PdTa (space group #129), Li(Pd) center, 1 in 16 / r2SCAN+SOC / electronic density of states near the Fermi level (within about 0.4 eV) 0.601 states/eV per atom
AlMo2Ti2C3 (space group #156) / HSE06 / electronic density of states near the Fermi level (within about 0.4 eV) 0.302 states/eV per atom
Au2RbPSe4 (space group #23), (0 0 1) face, 13.1 Å film / HISS / computed bandgap 2.91 eV
USSe (space group #62) / HSE12s / net magnetic moment μ 0.67 μB/atom [lab value: saturation moment per atom = 0.3633 μB (2 K, SQUID magnetometry)]
RhSbO4 (space group #14), (0 1 0) face, 4.6 Å film / BLYP / electron affinity χ 5.94 eV
Ga2Ge2O7 (space group #14), (0 1 0) face, 4.9 Å film / LDA (remark: doubtful: it includes the strain energy of another functional's geometry) / E_surf 0.99 J m-2
FeTa5 (space group #123), (1 1 0) face, 4.5 Å film / HSE06 / computed bandgap 0.00 eV
Pd7Ti (space group #139), (1 0 0) face, 3.9 Å film / HSE06 / computed bandgap 0.00 eV
Al8Rh2Ti (space group #71), neutral Vac(Al) center (next to 8 Al, 2 Rh and 2 Ti), 33-atom cell / PBEsol / electronic density of states near the Fermi level (within about 0.4 eV) 0.440 states/eV per atom
GaIn7Se5S3 (space group #6), 2D sheet, 1 layer / r2SCAN+rVV10 (remark: doubtful) / electron affinity χ 4.20 eV
MoV3 (space group #63) / vdW-DF3-opt2 / electronic density of states near the Fermi level (within about 0.2 eV) 1.353 states/eV per atom
MoBa3O6 (space group #12), (0 1 0) face, 9.1 Å film / BEEF-vdW (remark: doubtful: the cells may differ in a second way, such as a distortion that only some of them made, so their differences needn't come from the stated change) / ionisation energy 5.00 eV
In2IrSr (space group #63), Ba(Sr) center, 1 in 8 / HSE06 (remark: doubtful: it includes the strain energy of another functional's geometry) / substitution energy 0.15 eV
Sc2Pt2Ga (space group Immm), Si substituting for Ga, 1 in 6 / r2SCAN+D3(BJ)-ATM+SOC (remark: doubtful: it includes the strain energy of another functional's geometry) / substitution energy -0.01 eV
Ru2CrV (space group #123) / PBEsol / net magnetic moment μ 0.62 μB/atom
Bi2In2Au3 (space group #12), (1 1 0) face, 4.1 Å film / PBEsol (remark: doubtful: the cells may differ in a second way, such as a distortion that only some of them made, so their differences needn't come from the stated change) / vacuum work function 4.32 eV